formula	symmetry	system	method	remark	calculated band gap E_g [eV]	experimental value
ordered MoAs0.5P0.5	Pmc21	-	DFT-PBE	-	0.00	-
Sr2HfSnO6	I4/m	-	DFT-PBE	-	4.20	-
PbSnO2	P4/nmm	2D form, 4 layers	DFT-PBEsol	-	0.81	-
ordered Ge0.25Si0.75	Cmcm	-	hybrid DFT (HSE06)	-	1.10	-
H3OF	Pnma	-	PBE+D3(BJ)	-	6.87	-
KCrS2	R-3m	-	DFT (LDA)	-	0.96	-
Mo4Se3STe4	-	sheet	PBE+SOC	-	1.13	-
In2GaP3	Imm2	(100) surface plane, 6.0 Å film	HSE06@PBE	-	1.13	-
Ta2C	R-3m	(11-20) surface plane, 4.6 Å film	DFT-PBEsol	-	0.00	bulk Ta2C (hexagonal L'3 type, P63/mmc): band gap = 0 eV (a metal, no gap)
TaSTe	F-43m	(001) surface, 16.0 Å film	DFT (LDA)	-	0.00	-
ordered Hf0.5Zr0.5Ge0.5Si0.5O4	I-4	-	HSE06@PBE	-	6.23	-
InGa2N3	Cmc21	(100) surface, 9.9 Å film	PBEsol+D3(BJ)	-	1.24	-
RbSO2F	P21/m	(001) surface plane, 20.4 Å film	PBE0@PBE	-	6.44	-
rock-salt CaSe	-	(001) surface plane, 17.9 Å film	HSE06@PBE	-	3.30	bulk CaSe (NaCl type, Fm-3m): band gap = 3.85 eV (single crystal, 2 K, indirect, X conduction band to Γ valence band)
InGaP2	Pmn21	(100) surface, 4.0 Å film	HSE06@PBE	-	2.51	bulk Ga0.5In0.5P (alloy, F-43m): band gap = 1.85 eV (direct)
TiGe2O6	C2/c	(001) surface plane, 7.9 Å film	hybrid DFT (HSE06)	-	0.48	-
wurtzite MgTe	P63mc	(11-20) surface plane, 20.5 Å film	DFT-PBEsol	-	2.51	bulk MgTe (β, wurtzite, P63mc): band gap = 3.49 eV (direct)
CNH6F	R3m	2D form, 3 layers	HSEsol	-	2.26	-
In3As2Sb	I-4m2	-	DFT-PBE	-	0.00	-
BiSbTe3	P2/m	-	r²SCAN+D4	-	0.47	-
ZnCd3Te4	P-43m	-	LDA (VWN)	-	0.63	-
Nb3Co8	C2/m	-	DFT (LDA)	-	0.00	-
CaF2	-	(010) film, about 7 Å thick, with Cl for the outermost F	PBEsol+D3(BJ)	-	6.00	-
HfTaSi4	F222	-	DFT-PBEsol	-	0.00	-
Sb2SeTe2	R3m	2D form, 2 layers	HSE06@PBE	-	0.61	bulk Sb2SeTe2 (R-3m): band gap = 0.34 eV (296 K, optical transmission)
monoclinic InGaO3	C2/m	-	DFT-PBE	-	1.62	band gap = 3.3 eV (β-Ga2O3 type, approximate)
rhombohedral GeSe	R3m	sheet, 2 layers	optB88-vdW	-	1.11	GeSe (Pnma): band gap = 1.26 eV (nanostructure, 4 layers, diffuse reflectance)
ordered Hf0.5Zr0.5S2	I-4m2	(100) surface plane, 10.1 Å film	DFT-PBE	-	1.01	-
ordered Si0.25Ge0.75	Imm2	(010) surface plane, 6.5 Å film, hydrogen-capped	hybrid DFT (HSE06)	-	1.58	-
ordered Mg0.5Zn0.5O	R-3m	(11-20) surface plane, 7.5 Å film	DFT-PBEsol	-	0.95	Mg0.5Zn0.5O (alloy): band gap = 4.5 eV (film)
PbGeSi10	P1	-	hybrid DFT (HSE06)	doubtful: the result may owe much to the strain of another method's geometry	0.54	-
β-Si3N4	-	-	HSE06@PBE	-	5.75	Si3N4 (amorphous): band gap = 5.0 eV (stoichiometric)